When a neutral Pd vacancy in Ti4Fe3Pd [P4/mmm] (32-atom cell, from the pure elements) is calculated with DFT-LDA (remark: doubtful: it includes the strain energy of another functional's geometry), the formation energy is 2.3 eV.

When ordered Zr0.6Ti0.4S2 [C2/m] is calculated with DFT-LDA (remark: doubtful: it includes the strain energy of another functional's geometry), the formation energy is -1.6 eV per atom.

When Ga2NiBa [R-3m] is calculated with SevenNet-l3i5 (machine-learned potential), the formation energy is -0.4 eV per atom.

We ran DFT (PBEsol) on AlMn4C2As [P-6m2] and found that its unit cell dimension a is 2.908 Å and its c-axis lattice parameter is 11.70 Å.

When a (100) thin film of Pt4La4Sr (ca. 10 Å thick, in the ordered crystal's own setting, outermost La sites occupied by Y) is calculated with DFT (PBEsol), the mean nearest-neighbor separation is 2.803 Å, the thickness t measured between outermost atomic centres is 8.189 Å and the nearest-neighbour separation between a substitutional atom and the host film is 2.719 Å.

When Ta [Im-3m] is calculated with EAM (force field), the volume per atom is 18 Å³/atom. When it is measured, the volume is 18.01 Å³/atom (diffraction).

We ran DFT (PBEsol) on Sn2Ga3RhY3 [P-62m] and found that its min. optical phonon freq. at Γ (imag. as negative) is 91.61 cm^-1.

When As_{Sb} (9-fold site) in Pd6BaSb4 [P-6m2] (1/12 substitution) is calculated with DFT (PBEsol), the ΔE_sub is 0.4 eV.

We ran rev-vdW-DF2 on neutral Ag_{i} in Cu3AgSr2P4 [P-4m2] (supercell size: 30 atoms) and found that its electronic density of states near the Fermi level (within about 0.4 eV) is 0.320 states/eV per atom.

When CoInF6 [R-3] is calculated with OFR2 (remark: doubtful: the cells may differ in a second way, such as a distortion that only some of them made, so their differences needn't come from the stated change), the electronic density of states near the Fermi level (within about 0.4 eV) is 0.379 states/eV per atom.

We ran r2SCAN+rVV10 on a neutral Te interstitial in Sr3PbTe4 [Pmmm] (32-atom cell, from the pure elements) (remark: doubtful: it includes the strain energy of another functional's geometry) and found that its formation energy is 2.1 eV.

We ran DFT (PBEsol) on InBaP [Pnma] and found that its electronic density of states near the Fermi level (within about 0.4 eV) is 0.212 states/eV per atom, its shear modulus (VRH average) is 25.67 GPa, its aggregate Young's modulus Y (VRH) is 64.28 GPa, its Voigt-Reuss-Hill Poisson ratio ν_VRH is 0.252, its longitudinal acoustic velocity (polycrystalline average) is 3.796 km s⁻¹ and its isotropic aggregate VS is 2.185 km s⁻¹.

We ran r2SCAN+D3(BJ) on copper metasilicate [Pmma] (remark: not the ground state) and found that its unit cell dimension a is 8.596 Å, its lattice constant b is 2.829 Å and its c-axis lattice parameter is 4.623 Å. In the lab, it shows a = 8.774, b = 2.833, c = 4.636 Å (orthorhombic, CuGeO3 type, powder, standard setting, X-ray diffraction, on the paper's own axes).

When AuPd2Hf [P4/mmm] is calculated with DFT (PBEsol), the second-order elastic constant C13 is 124.8 GPa, the second-order elastic constant C33 is 333.8 GPa, the second-order elastic constant C44 is 72.41 GPa and the Voigt-Reuss-Hill Poisson ratio ν_VRH is 0.351.

We ran hybrid DFT (HSE06) on Sn_{Bi} in TlBiF6 [R-3] (1/4 substitution) and found that its theoretical largest energy gap near the Fermi level is 3.012 eV, its theoretical energy separation between the highest filled and lowest empty states is 0.000 eV, its net spin magnetic moment per cell is 0.996 μB and its maximum atom-resolved spin moment is 0.153 μB.

We ran DFT (r2SCAN) on Sn substituting for Al (13-fold site) in IrAl2 [P31m] (1 in 36) and found that its electronic density of states near the Fermi level (within about 0.4 eV) is 0.220 states/eV per atom.